Computed values

[DFT-PBEsol] Cd3ZnS3Se (space group R3m), +2.4% biaxial strain in the (10-10) plane (remark: without LO-TO splitting): highest zone-center phonon = 281 cm⁻¹
[DFT-PBE] Cd2Zn2Se3Te (space group Pmm2) (remark: without LO-TO splitting): highest zone-center phonon = 194 cm⁻¹
[WC] CdI2, sheet, +1.5% biaxial strain in its plane (remark: without LO-TO splitting): highest zone-center phonon = 150 cm⁻¹
[DFT-r2SCAN] ThZr2O6 (space group C2/m), on the lattice of ThTi2O6 (remark: without LO-TO splitting): highest zone-center phonon = 807 cm⁻¹
[DFT-PBE] rutile SnO2, +3% uniaxial strain along [001], other dimensions held (remark: without LO-TO splitting): highest zone-center phonon = 689 cm⁻¹; vs experimental value: unstrained SnO2 (rutile, P42/mnm): highest zone-centre phonon 782 cm⁻¹ (single crystal, B2g)
[SevenNet-l3i5 (machine-learned potential)] FeAuGa2 (space group P4/mmm) (remark: without LO-TO splitting): highest zone-center phonon = 240 cm⁻¹
[DFT-PBEsol] ordered Mg0.5Zn0.5Te (space group P-4m2) (remark: without LO-TO splitting): highest zone-center phonon = 275 cm⁻¹
[PET-OMat-S (machine-learned potential)] L21 FeCo2In, at 9 GPa (remark: without LO-TO splitting): highest zone-center phonon = 255 cm⁻¹
[DFT-PBE] KNbO3 (space group Pm-3m), -2.25% biaxial strain in the (110) plane, other dimensions held (remark: without LO-TO splitting): highest zone-center phonon = 534 cm⁻¹; vs experimental value: unstrained KNbO3 (cubic, Pm-3m): highest zone-centre phonon 815 cm⁻¹ (1180 K, LO3 mode, IR reflectance)
[DFT-PBE] InS, sheet (remark: without LO-TO splitting): highest zone-center phonon = 279 cm⁻¹
[PET-OMat-S (machine-learned potential)] Fe2PtNi (space group Cmmm) (remark: without LO-TO splitting): highest zone-center phonon = 270 cm⁻¹
[SevenNet-l3i5+D3(BJ) (machine-learned potential)] zinc blende InP, +1.2% biaxial strain in the (001) plane (remark: without LO-TO splitting): highest zone-center phonon = 335 cm⁻¹; vs experimental value: unstrained InP (zinc blende (B3), F-43m): highest zone-centre phonon 306.9 cm⁻¹ (confocal micro-Raman)
[DFT-PBEsol] TiSiC2 (space group R3m), -2% biaxial strain in the (0001) plane (remark: without LO-TO splitting): highest zone-center phonon = 770 cm⁻¹
[PET-OMat-S (machine-learned potential)] Ti2ZrTaSi4 (space group Pm) (remark: without LO-TO splitting): highest zone-center phonon = 432 cm⁻¹
[DFT (LDA)] ordered Sn0.25Si0.75 (space group P3m1), +1.2% uniaxial strain along [1-100] (remark: without LO-TO splitting): highest zone-center phonon = 467 cm⁻¹
[PBE+D3(BJ)] MoSSe (space group P-6m2), +1.6% biaxial strain in the (0001) plane (remark: without LO-TO splitting): highest zone-center phonon = 447 cm⁻¹; vs experimental value: MoSSe (Janus 2H-type monolayer, P3m1): highest zone-centre phonon 444 cm⁻¹ (monolayer, 10 K, Raman)
[r2SCAN+rVV10] HfPtS2Se2 (space group Pm), +1.5% shear strain between [010] and [100] (remark: without LO-TO splitting): highest zone-center phonon = 332 cm⁻¹
[DFT-PBE] α-KHF2, +1.5% uniaxial strain along [100], other dimensions held (remark: without LO-TO splitting): highest zone-center phonon = 1502 cm⁻¹; vs experimental value: unstrained KHF2 (I4/mcm): highest zone-centre phonon 1450 cm⁻¹ (infrared absorption between 90 and 293 K)
[DFT-PBE] Zn2SnGeO6 (space group R3) (remark: without LO-TO splitting): highest zone-center phonon = 662 cm⁻¹
[MACE-MPA-0 (machine-learned potential)] Ag4OS (space group P-43m) (remark: without LO-TO splitting): highest zone-center phonon = 465 cm⁻¹
[PET-MAD-S 1.6 (machine-learned potential)] antiperovskite Sc3InN (space group Pm-3m), -4.5% biaxial strain in the (001) plane, other dimensions held (remark: without LO-TO splitting): highest zone-center phonon = 583 cm⁻¹
[DFT-PBE] TiRuIrAl (space group P4mm), -1% uniaxial strain along [110] (remark: without LO-TO splitting): highest zone-center phonon = 396 cm⁻¹
[SevenNet-l3i5 (machine-learned potential)] NbTeF2 (space group P4/mmm) (remark: without LO-TO splitting): highest zone-center phonon = 460 cm⁻¹
[DFT (LDA)] B2NP (space group P3m1), +1% uniaxial strain along [1-100], other dimensions held (remark: without LO-TO splitting): highest zone-center phonon = 1008 cm⁻¹